Experiment gives Cr (Im-3m) a shear modulus of 115 GPa (polycrystal, 298 K), a Young's modulus of 279.1 GPa (293 K), a Poisson's ratio of 0.21 (293 K), a C11 of 350 GPa (bcc) and a C12 of 67.8 GPa (single crystal, 300 K). With r2SCAN+D3, we obtain for Cr [Im-3m] an isotropic shear modulus of 128 GPa, a Young's modulus (isotropic average) of 279 GPa, a Poisson's ratio of a randomly oriented polycrystal of 0.0900, a second-order elastic constant C11 of 324 GPa, a second-order elastic constant C12 of 8.0 GPa and a second-order elastic constant C13 of 8.0 GPa.
With vdW-DF-cx, we obtain for cubic Laves phase Al2Lu [Fd-3m] a volume per atom of 18.9 Å³/atom.
Experimentally, Bi2O3 (P21/c) has a volume of 16.47 Å³/atom (diffraction). Calculations on α-Bi2O3 with vdW-DF2 yield a volume per atom of 18.3 Å³/atom.
As measured, HgIn2Te4 (I-4) has a = 6.186, c = 12.37 Å (defect chalcopyrite, 298 K, structure assignment marked uncertain). Calculations on defect chalcopyrite HgIn2Te4 [I-4] with BEEF-vdW yield an a of 6.465 angstrom and a lattice constant c of 12.783 angstrom.
In the lab, CuRh2S4 (Fd-3m) shows a = 9.79 Å (cubic spinel, ceramic, X-ray diffraction). Calculations on thiospinel CuRh2S4 with vdW-DF3-opt2 yield an a of 9.805 angstrom.
As measured, HLi (Fm-3m) has a = 4.08 Å (NaCl type, 298 K). With DFT (PBE), we obtain for rock-salt HLi an a of 4.007 angstrom.
Calculations on rhodochrosite (CMnO3) [R-3c] with r2SCAN+rVV10 yield an E_coh of 5.73 eV/atom.
With r2SCAN+rVV10, corrected for spin-orbit coupling, we obtain for skutterudite LaRu4Sb12 a formation energy from the elements of -0.42 eV/atom.
Measurements on B3BiO6 (C2) find a bulk modulus of 38 GPa (high-pressure powder XRD). With rVV10, Reuss's bound, as under hydrostatic pressure, we obtain for BIBO (B3BiO6) a compression modulus of 23 GPa.
Calculations on rhombohedral Cl3CsGe [R3m] with SCAN yield a calculated bandgap energy of 2.09 eV.
In the lab, S2Sn (P-3m1) shows a = 3.647, c = 5.899 Å (2H). Calculations on 2H-S2Sn with revPBE (remark: it relaxed far from the starting structure) yield an a of 3.729 angstrom and a lattice constant c of 8.588 angstrom.
As measured, LiN3 (C2/m) has a bulk modulus of 19.1 GPa (equation of state). Calculations on LiN3 [C2/m] with r2SCAN+D4 yield a compression modulus of 42 GPa.
As measured, SbSI (Pnma) has a band gap of 1.88 eV. With r2SCAN with spin-orbit coupling, we obtain for paraelectric SbSI [Pnma] (on the r2SCAN+rVV10 structure) a calculated bandgap energy of 1.68 eV.
With PBE+D3, we obtain for LaP12Ru4 [Im-3] a second-order elastic constant C33 of 313 GPa, a second-order elastic constant C44 of 107 GPa and a second-order elastic constant C66 of 107 GPa.
Calculations on Mn2Sc Laves phase with PBE0 yield a formation energy from the elements of -0.01 eV/atom.
With OFR2, we obtain for USi2 [I41/amd] (remark: in its own antiferromagnetic order) a magnetic moment per atom of 0.00 μ_B/atom.
Measurements on SiTi (Pnma) find a = 6.55, b = 3.64, c = 4.99 Å (published cell of synthetic SiTi, on the paper's own axes). Calculations on B27 SiTi with PBE0 yield an a of 6.458 angstrom, a lattice constant b of 3.620 angstrom and a lattice constant c of 4.963 angstrom.
With revTPSS, we obtain for CuHgO6Se2 [P21/c] a formation energy from the elements of -0.62 eV/atom.
Experiment gives F3Ti (R-3c) a formation enthalpy of -1435.5 kJ/mol, or -3.7195 eV/atom (298.15 K). With revPBE, we obtain for rhombohedral F3Ti a formation energy from the elements of -3.24 eV/atom.
Measurements on As3Ir (Im-3) find a volume of 18.97 Å³/atom (diffraction). With DFT (LDA), we obtain for skutterudite As3Ir a volume per atom of 18.7 Å³/atom.
Measurements on BeH2 (Ibam) find a volume of 8.09 Å³/atom (diffraction). Calculations on body-centered orthorhombic BeH2 with revPBE yield a volume per atom of 8.4 Å³/atom.
Experimentally, KNiF3 (Pm-3m) has a bulk modulus of 85 GPa (from the measured elastic constants of Rousseau et al. 1974). Calculations on perovskite KNiF3 [Pm-3m] with PBE+U yield a compression modulus of 71 GPa.
With revPBE+D3, we obtain for BaFe2Se3 [Pnma] a formation energy from the elements of -0.86 eV/atom.
Measurements on Cr2Zr (Fd-3m) find a = 7.204 Å (C15). With BLYP, we obtain for C15 Cr2Zr an a of 7.209 angstrom.